DFT results

formula & space group & case & functional & remark & result & experiment \\
\hline
rhombohedral boron nitride & - & pressurized to 3 GPa & rev-vdW-DF2 & doubtful: two programs disagree under rev-vdW-DF2 & mean lattice thermal conductivity at 300 K 300.1 W/(m K); lattice thermal conductivity across the c axis at 300 K 440.8 W/(m K); mean lattice thermal conductivity at 300 K with a single isotope of each element 353.1 W/(m K) & BN (F-43m) at ambient pressure: thermal conductivity = 760 W/(m K) (300 K); BN (P63/mmc) at ambient pressure: thermal conductivity = 420 W/(m K) (in the basal plane, 295 K, time-domain thermoreflectance) \\
La$_{2}$O$_{4}$Sr & Fd-3m & - & r2SCAN & doubtful & mean lattice thermal conductivity at 300 K 7.677 W/(m K); mean lattice thermal conductivity at 300 K with a single isotope of each element 7.684 W/(m K) & - \\
GaAl2N3 & P4/nmm & +1.2% biaxial strain in the (110) plane & PET-OMat-S+D3(BJ) (machine-learned potential) & - & mean lattice thermal conductivity at 300 K 15.57 W/(m K); lattice thermal conductivity across the c axis at 300 K 17.33 W/(m K); lattice thermal conductivity along the c axis at 300 K 12.04 W/(m K); mean lattice thermal conductivity at 300 K with a single isotope of each element 15.64 W/(m K) & - \\
Cs2S & Fm-3m & - & PET-OMat-S (machine-learned potential) & - & mean lattice thermal conductivity at 300 K 1.144 W/(m K); mean lattice thermal conductivity at 300 K with a single isotope of each element 1.144 W/(m K) & - \\
Al$_{6}$AsP$_{5}$ & P-4m2 & under uniaxial strain of +1.6% in the [001] direction & PET-MAD-S 1.6 (machine-learned potential) & - & mean lattice thermal conductivity at 300 K 55.52 W/(m K); lattice thermal conductivity across the c axis at 300 K 65.17 W/(m K); lattice thermal conductivity along the c axis at 300 K 36.21 W/(m K); mean lattice thermal conductivity at 300 K with a single isotope of each element 55.52 W/(m K) & - \\
Cd$_{3}$SSe$_{2}$ & Cmc2$_{1}$ & - & PBEsol & - & mean lattice thermal conductivity at 300 K 7.229 W/(m K); mean lattice thermal conductivity at 300 K with a single isotope of each element 7.399 W/(m K) & - \\
S$_{2}$SeZn$_{3}$ & P3m1 & (0001) plane strained biaxially by +3% & PET-OMAD-S+D3(BJ) (machine-learned potential) & - & mean lattice thermal conductivity at 300 K 15.89 W/(m K); lattice thermal conductivity across the c axis at 300 K 16.69 W/(m K); lattice thermal conductivity along the c axis at 300 K 14.28 W/(m K); mean lattice thermal conductivity at 300 K with a single isotope of each element 16.67 W/(m K) & - \\
AlAsIn$_{2}$P$_{2}$ & P3m1 & (0001) plane strained biaxially by -3% & PET-MAD-S 1.6 (machine-learned potential) & - & mean lattice thermal conductivity at 300 K 32.33 W/(m K); lattice thermal conductivity across the c axis at 300 K 34.84 W/(m K); lattice thermal conductivity along the c axis at 300 K 27.30 W/(m K); mean lattice thermal conductivity at 300 K with a single isotope of each element 32.42 W/(m K) & - \\